Calculated properties

When WMoS2Te2 [P-6m2, hexagonal] (+1.6% (10-10) biaxial strain) is calculated with HSE06 hybrid DFT (remark: doubtful: the step to a band edge, which was taken from another method's bands, may not hold here), the calculated band gap is 0.00 eV.
When GaAlAsP [Cm, monoclinic] (uniaxial ε_[100] = +3%, ε⊥ = 0) is calculated with DFT-LDA (remark: doubtful: the result may owe much to the strain of another method's geometry), the calculated band gap is 1.14 eV.
We ran DFT (PBE) on anti-NiAs-type NbN and found that its DOS near EF (about ±0.2 eV) is 0.200 states/eV per atom and its average band velocity magnitude at EF is 4.435 10⁵ m/s.
When LuBiAl2O6 [R3] (-1.2% biaxial strain in the (0001) plane) is calculated with DFT (PBEsol), the electron effective mass is 0.43 mₑ.
In experiments on HgO (Pnma), the band gap is 1.9 eV (montroydite). When montroydite (HgO) is calculated with DFT-LDA, the calculated band gap is 1.07 eV.
When Hf2SiN4 [Fd-3m, cubic] is calculated with DFT (PBEsol), the mean atomic volume is 11.4 Å³/atom.
When Ta5V2C6Si [R3m, rhombohedral] is calculated with r2SCAN meta-GGA, the mean atomic volume is 11.4 Å³/atom.
Measurements on Au (Fm-3m) find a volume of 16.88 Å³/atom (293 K, diffraction). We ran rSCAN on Au and found that its mean atomic volume is 17.7 Å³/atom.
When Mn2FeNi [P4/mmm, tetragonal] (uniaxial ε_[110] = -2.25%, ε⊥ = 0) is calculated with DFT (PBE), the nearest-neighbor distance averaged over all atoms is 2.438 Å, the minimum first-shell distance around Ni is 2.474 Å and the distance from Ni to its farthest first-shell neighbor is 2.513 Å.
We ran DFT (PBE) on ZnSiN2 [R3m] (+1% biaxial strain in the (0001) plane) (remark: without LO-TO splitting) and found that its highest phonon wavenumber at q = 0 (without LO–TO splitting) is 974 cm^-1.
When K2OsCl4Br2 [Imm2] (at 2 GPa) is calculated with revTPSS, the DOS near EF (about ±0.2 eV) is 0.474 states/eV per atom, the DOS spin polarization near EF is -99.09 % and the largest single-site spin moment (m_max) is 1.424 Bohr magnetons.
When Fe3CoPd3Ni5 [Pmm2, orthorhombic] is calculated with EAM (force field), the mean atomic volume is 12.2 Å³/atom.
In experiments on TlInS2 (monoclinic layered, C2/c), the smallest direct gap is 2.28 eV (300 K, optical measurements). We ran HSE06 hybrid DFT on TlSe-type TlInS2 [I4/mcm, tetragonal] and found that its calculated minimum direct energy gap is 1.490 eV.
We ran DFT (PBEsol) on Nb6BiSb [Pm-3, cubic] (-1% (001) biaxial strain) (remark: doubtful) and found that its DOS near EF (about ±0.2 eV) is 0.441 states/eV per atom.
In the lab, In2Ge2O7 (C2/m) shows a = 6.647, b = 8.773, c = 4.918 Å (300 K, X-ray diffraction, on the paper's own axes). When thortveitite-type In2Ge2O7 [C2/m] (at 1.5 GPa) is calculated with r2SCAN meta-GGA, the lattice constant a is 6.690 Å, the unit cell dimension b is 8.795 Å, the cell parameter along the c axis is 4.939 Å, the mass per unit volume is 5.694 g/cm3, the nearest-neighbor distance averaged over all atoms is 1.814 Å and the minimum first-shell distance around In is 2.120 Å.
We ran PET-MAD-S 1.6 (machine-learned potential) on KLaAl2Ge2 [Pmm2] and found that its bulk elastic modulus is 56 GPa.